According to PBEsol, Ga3 Gd1 O6 in R3 (+1.2% uniaxial strain parallel to [0001]) has a lattice constant a of 5.200 Å, a lattice constant c of 13.84 Å, a density of 7.109 g/cm³, a mean distance to the nearest neighbour of 1.972 Å, a shortest distance from O to its first shell of neighbours of 1.925 Å and a longest distance from O to its first shell of neighbours of 2.199 Å.

According to r²SCAN, Mo1 Pt6 Zn1 in P4/mmm has a density of states within about 0.2 eV of the Fermi level of 0.642 states/eV per atom.

At the PBEsol level, In1 Zn2 in Pmmn shows a formation energy of 0.13 eV/atom.

According to r²SCAN, Cu2 In1 Mg3 in P4/mmm (+0.75% isotropic strain within the (001) plane) (remark: doubtful: the k-mesh, or the interpolation on it, may be too coarse; without LO-TO splitting) has a highest zone-center phonon frequency of 264 cm-1.

According to AM05, Hf1 Nb1 Si1 in Ima2 has a density of states within about 0.2 eV of the Fermi level of 0.590 states/eV per atom.

According to PET-MAD-S 1.6 (machine-learned potential), In1 N1 (-0.8% uniaxial strain parallel to [11-20]) has an energy relative to the unstrained cell of 0.453 meV/atom and a uniaxial stress, positive in tension of -1.207 GPa.

According to r²SCAN, Ge7Si3 in R3m (+2.4% biaxial strain in the (11-20) plane) has a lowest optical phonon at the zone centre (negative if imaginary) of 54.84 cm⁻¹.

According to r2SCAN+rVV10, 2H-MoTe2 in P63/mmc (-0.5% uniaxial strain parallel to [11-20]) has a lattice constant a of 3.545 Å, a lattice constant c of 14.22 Å, a density of 7.559 g/cm³, a mean distance to the nearest neighbour of 2.721 Å, a shortest distance from Mo to its first shell of neighbours of 2.721 Å and a longest distance from Mo to its first shell of neighbours of 2.725 Å. Experimentally, unstrained MoTe2 (2H, P63/mmc) has a = 3.519, c = 13.964 Å (slightly Te-deficient, MoTe2-x with x 0.01-0.1). Experimentally, unstrained MoTe2 (hexagonal, P63/mmc) has a density of 7.7 g/cm³ (298 K).

According to ωB97X, K2 Li2 O4 Pb1 in C2/m has a calculated band gap of 7.88 eV.

According to HSE06+D3(BJ), S1 Ta3 Te1 in Cmcm has a density of states within about 0.4 eV of the Fermi level of 0.460 states/eV per atom and a highest zone-centre vibration of the computed cell of 311.0 cm⁻¹.

At the HSE06 level, CuInAg in P21/m (on the lattice of CuInSn) shows a calculated band gap of 0.00 eV.

At the SCAN+rVV10 level, Cd1 S3 Zn2 in P3m1 (P = 1.5 GPa) shows a volume of 20.6 Å³/atom.

According to r²SCAN, Zr4Ag4Al3Ga in Imm2 has a formation energy of -0.34 eV/atom.

At the r²SCAN level, C1 Hf1 N1 V1 in P-6m2 shows a formation energy of -1.03 eV/atom.

At the r²SCAN level, Mo2 Nb1 in Cmcm (P = 2 GPa) shows a calculated band gap of 0.00 eV.

At the r²SCAN level, BeO in P42/mnm shows a volume of 7.1 Å³/atom. In the lab, it shows a volume of 6.97 Å³/atom (diffraction).

According to MS-PBEl, PdCuSbO in P4/nmm has a formation energy of -0.29 eV/atom.

According to r²SCAN, Ga1 In2 K3 O6 in C2/m has a lowest optical phonon at the zone centre (negative if imaginary) of 113.9 cm⁻¹.

At the PET-OMat-S (machine-learned potential) level, Cu2 Ni1 Ta1 in P4/mmm shows an elastic constant C44 of 114.2 GPa, a Poisson's ratio (Hill average) of 0.402, a longitudinal speed of sound in a polycrystal of 4.354 km/s, a transverse speed of sound in a polycrystal of 1.762 km/s and an elastic Debye temperature of 251.8 K.

At the r2SCAN+D3(BJ) level, YZrC2 in P4/mmm shows a volume of 14.4 Å³/atom.

At the r²SCAN level, chalcopyrite CuGaSe2 in I-42d shows a volume of 21.8 Å³/atom. Experiment gives CuGaSe2 (I-42d) a volume of 21.76 Å³/atom (293 K, diffraction).

At the r²SCAN level, Fe1 La2 O6 Ti1 in P21/c shows a largest spin moment on one atom of 3.557 μB.

At the HSE06 level, stannite Cu2HgSnS4 (-0.75% isotropic strain within the (001) plane) shows a calculated band gap of 0.86 eV. Measurements on unstrained Cu2HgSnS4 (I-42m) find a band gap of 0.83 eV (powder, UV/Vis/NIR diffuse reflectance).

According to r²SCAN, Ge1 Sc3 Se2 in Immm (remark: without LO-TO splitting) has a highest zone-center phonon frequency of 256 cm-1.